First-principles data

GGA-PBEsol run on CoNi3 [I4/mmm] finished: net magnetization = 0.89 Bohr magnetons per atom [experiment: CoNi3 (alloy, Fm-3m): saturation moment per atom 0.9625 μB (magnetic induction)]
GGA-PBE run on CeOTe [P3m1] finished: net magnetization = 0.02 Bohr magnetons per atom
PBE+U run on NaCdCoF6 [P321] finished: net magnetization = 0.15 Bohr magnetons per atom
r2SCAN meta-GGA run on Cu3Au-type Ni₃Mn finished: net magnetization = 1.39 Bohr magnetons per atom [experiment: saturation moment per atom 1.015 μB (ordered, annealed 3 weeks at 470 C, extrapolated to infinite field and 0 K, specific magnetization)]
GGA-PBEsol run on NaMnAs [P4/nmm], +1.2% equibiaxial strain in (110) finished: net magnetization = 0.00 Bohr magnetons per atom
PBE+D3(BJ) run on SbVCl4I4 [Pmmm], +4.5% shear strain between [100] and [001] finished: net magnetization = 0.09 Bohr magnetons per atom
GGA-PBE run on AgFeOS [R3m] finished: net magnetization = 0.62 Bohr magnetons per atom
GGA-PBE run on Mn₄ZnAl₁₁ [P4mm] finished: net magnetization = 0.49 Bohr magnetons per atom
PBE+U run on Eu3La2Ir3Al2 [I213] finished: net magnetization = 2.14 Bohr magnetons per atom
DFT-LDA run on L12 Ni₃Ga finished: net magnetization = 0.17 Bohr magnetons per atom [experiment: Ni3Ga (Pm-3m): saturation moment per atom 0.029 μB (doped with 0.1 at.% Fe; printed per Fe atom, magnetization)]
PBE+U run on CoTiVO₄ [Imma] finished: net magnetization = 0.00 Bohr magnetons per atom
GGA-PBE run on VSnS₄ [Cmmm], at p = 6 GPa finished: net magnetization = 0.17 Bohr magnetons per atom
GGA-PBEsol run on Sr2FeTaO6 [P4/mmm], +1.6% uniaxial strain along [100] finished: net magnetization = 0.35 Bohr magnetons per atom
vdW-DF run on CuScPCl [R3m] finished: net magnetization = 0.00 Bohr magnetons per atom
optB88-vdW run on RuMn₃Te₈ [R3̄] finished: net magnetization = 0.27 Bohr magnetons per atom
GGA-PBE run on In₂MnPbTe₄ [I4̄2m] finished: net magnetization = 0.00 Bohr magnetons per atom
r2SCAN meta-GGA run on VSn₂S₆, two-dimensional crystal, in-plane strain: +2%, biaxial finished: net magnetization = 0.11 Bohr magnetons per atom
GGA-PBEsol run on ThCr₂Si₂ [I4/mmm], +1% equibiaxial strain in (001) finished: net magnetization = 0.00 Bohr magnetons per atom
PBE+U run on Cr₄Ir₂O₉F₂ [C2/m] finished: net magnetization = 0.61 Bohr magnetons per atom
GGA-PBEsol run on Fe3Al [Fm-3m] finished: net magnetization = 1.45 Bohr magnetons per atom [experiment: saturation moment per atom 1.3 μB]
WC run on Y3TiO6 [P-62m], +2% biaxial strain in the (0001) plane finished: net magnetization = 0.07 Bohr magnetons per atom
rev-vdW-DF2 run on FeVN₂Cl₂ [P6̄m2], +2% [11̄00] uniaxial strain finished: net magnetization = 0.75 Bohr magnetons per atom
GGA-PBE run on Lu₂MnIn₈ [P4/mmm] finished: net magnetization = 0.00 Bohr magnetons per atom
GGA-PBE run on GdPtSb [F-43m] finished: net magnetization = 2.33 Bohr magnetons per atom